DFT results

MACE-MPA-0 (machine-learned potential) gives HfTi2 (space group P-6m2) a cell volume per atom of 18 Å³/atom. PET-OMAD-S (machine-learned potential) gives HgY (space group Pm-3m) a cell volume per atom of 25 Å³/atom. Experiment gives HgY (Pm-3m) a volume of 24.92 Å³/atom (diffraction).